Simulation summary

Task: estimate the HSE06@PBE result for Al4Te2SeS (space group Pm).
Answer: calculated maximum bandgap in the neighbourhood of the Fermi energy 2.120 eV and calculated HOMO-LUMO gap 2.120 eV

Task: estimate the PBEsol result for the (10-10) surface plane of wurtzite magnesium telluride (film 4.0 angstroms in thickness).
Answer: surface formation energy 0.30 J/m^2

Task: estimate the PBEsol result for Sr$_\text{La}$ (site 1 of 2) in La$_{2}$TaNbO$_{8}$ (space group C2, no. 5) (1 in every 4 substituted) (remark: doubtful).
Answer: net spin magnetization integrated over the cell 0.472 μ_B and maximum atom-resolved spin moment 0.039 μ_B

Task: estimate the PBE+D3(BJ) result for a sheet of InTe (space group R3m) (2 layers).
Answer: electron affinity (EA) 4.08 eV

Q: What does PBE+D3 give for the (110) surface plane of aluminum nitride (space group F-43m, no. 216) (film 7.7 angstroms in thickness)?
A: The surface formation energy is 2.76 J/m^2.

Task: estimate the PET-OMat-S (machine-learned potential) result for BeGePAs (space group R3m, no. 160).
Answer: polycrystalline shear modulus in the Voigt-Reuss-Hill approximation 47.90 GPa, Young's modulus E in the Hill approximation 117.6 GPa, C$_{11}$ 138.7 GPa, C$_{12}$ 44.90 GPa, C$_{13}$ 31.72 GPa and C$_{33}$ 152.8 GPa

Task: estimate the PET-OMAD-S (machine-learned potential) result for CsPbBr$_{2}$Cl (space group P4/mmm, no. 123).
Answer: θ$_{D}$ from elastic constants 127.9 K

Q: What does r²SCAN give for a 2D slab of GeBi$_{2}$Te$_{4}$ (at an in-plane biaxial strain of +1%)?
A: The electron affinity (EA) is 4.21 eV.

Task: estimate the LDA result for a 2D slab of VPBr (space group P6$_{3}$mc, no. 186) (2L) (remark: doubtful).
Answer: E$_{vac}$ − E$_{F}$ 4.15 eV

Q: What does PBEsol give for Na$_{4}$TiSnO$_{6}$ (space group C2, no. 5)?
A: The m$_{e}$* is 0.77 m_0.

Q: What does MACE-MPA-0 (machine-learned potential) give for alpha-Al2O3 (space group R-3c)?
A: The K$_{0}$ is 232 GPa.
As measured, it has a bulk modulus of 257 GPa (corundum).

Q: What does PBE give for Mg3Zn2Cd3S8 (space group Pm)?
A: The calculated band gap is 2.04 eV.

Task: estimate the PBE result for BaSc$_{2}$B$_{2}$O$_{7}$ (space group R32, no. 155).
Answer: crystal density 2.762 g/cm^3, mean NN distance 1.630 Å, lattice parameter along the a axis 5.295 Å, lattice constant c 26.81 Å and Sc–neighbour distance averaged over the 4 closest atoms 1.987 Å

Task: estimate the r²SCAN result for YScSiO$_{5}$ (space group C2, no. 5).
Answer: formation energy from the elements -3.61 eV per atom

Task: estimate the WC result for BaPd2P2 (space group P4/mmm).
Answer: electronic density of states near the Fermi level (within about 0.4 eV) 0.335 states/eV per atom

Q: What does PBEsol give for Ge$_\text{P}$ (site 2 of 5) in InAl$_{6}$P$_{5}$As$_{2}$ (space group Imm2, no. 44) (20% Ge-doped)?
A: The lattice parameter along the a axis is 3.922 Å, the lattice constant b is 3.955 Å, the lattice constant c is 40.20 Å, the mean distance between the dopant and its 4 nearest neighbours is 2.507 Å and the lattice volume change on a per-atom basis is 2.236 %.

Task: estimate the r²SCAN result for Mg$_\text{Al}$ in GaAlN$_{2}$ (space group P3m1, no. 156) (1 in every 9 substituted) (remark: doubtful: the moment doesn't fit the electron count, so bands are partly filled on this k-mesh).
Answer: net spin magnetization integrated over the cell 0.782 μ_B and maximum atom-resolved spin moment 0.044 μ_B

Task: estimate the PBE result for the (11-20) surface plane of Cd$_{3}$ZnSe$_{2}$Te$_{2}$ (space group P3m1, no. 156) (film 8.9 angstroms in thickness).
Answer: surface formation energy 0.11 J/m^2

Q: What does PBEsol give for the (100) surface plane of lanthanum tantalate (space group I-4m2, no. 119) (film 10.0 angstroms in thickness)?
A: The valence band maximum below the vacuum level is 5.55 eV.

Q: What does PW91 give for the (100) surface of HfNi2Si2 (space group I4/mmm) (3.7 Å film) (remark: doubtful: it includes the strain energy of another functional's geometry)?
A: The surface formation energy is 2.01 J/m^2.

Task: estimate the r²SCAN result for ScInGa$_{2}$O$_{6}$ (space group Cm, no. 8) (remark: doubtful: it includes the strain energy of another functional's geometry).
Answer: formation energy from the elements -2.49 eV per atom

Task: estimate the PBEsol result for the (110) surface of RuCo3Al4 (space group P4/mmm) (6.1 Å film).
Answer: electronic density of states near the Fermi level (within about 0.2 eV) 1.025 states/eV per atom

Task: estimate the PBEsol+D3 result for neutral S$_\text{Se}$ (site 2 of 2) in In$_{3}$GaSe$_{2}$S$_{2}$ (space group P3m1, no. 156) (supercell size: 32 atoms, reference: pure elements) (remark: doubtful: it includes the strain energy of another functional's geometry).
Answer: ΔE$_{f}$ -0.25 eV

Task: estimate the PBEsol result for the (100) surface of TiSiO4 (space group Cmmm) (15.6 Å film).
Answer: valence band maximum below the vacuum level 7.52 eV

Task: estimate the LDA result for a 2D slab of MoReS$_{4}$.
Answer: electronic density of states near the Fermi level (within about 0.4 eV) 0.408 states/eV per atom

Task: estimate the r²SCAN+D3(BJ) result for neutral Va$_\text{Sb}$ (site 1 of 4) in Ga$_{3}$Al$_{2}$AsSb$_{4}$ (space group Imm2, no. 44) (cell size N$_{atoms}$ = 50).
Answer: calculated maximum bandgap in the neighbourhood of the Fermi energy 0.658 eV and calculated HOMO-LUMO gap 0.000 eV

Task: estimate the r²SCAN result for Se$_\text{Br}$ in potassium hexabromoosmate (space group Fm-3m, no. 225) (1 in every 24 substituted).
Answer: lattice parameter along the a axis 10.35 Å, mean dopant–nearest-neighbour distance 2.245 Å and lattice volume change on a per-atom basis -0.023 %

Q: What does PBE+D3(BJ) give for a 2D slab of HfZrS$_{4}$ (space group C2/m, no. 12) (3L)?
A: The valence band maximum below the vacuum level is 6.34 eV.

Q: What does PBEsol give for neutral Va$_\text{O}$ (site 2 of 4) in GeSiO$_{4}$ (space group P2$_{1}$, no. 4) (cell size N$_{atoms}$ = 24)?
A: The average nearest-neighbor outward relaxation at the defect site is -0.275 Å and the largest displacement of a host atom is 0.374 Å.

Task: estimate the PBE result for InGaAlBSb$_{4}$ (space group Cm, no. 8).
Answer: electronic density of states near the Fermi level (within about 0.2 eV) 0.087 states/eV per atom

Q: What does r²SCAN+D3(BJ) give for Sb$_{6}$Te$_{5}$Se (space group P3m1, no. 156) (remark: doubtful: it includes the strain energy of another functional's geometry)?
A: The formation energy from the elements is -0.12 eV per atom.

Task: estimate the PBEsol result for rock-salt AgCl (space group Fm-3m).
Answer: volume per atom 20.2 A^3/atom
As measured, AgCl (Fm-3m) has a volume of 21.33 Å³/atom (diffraction).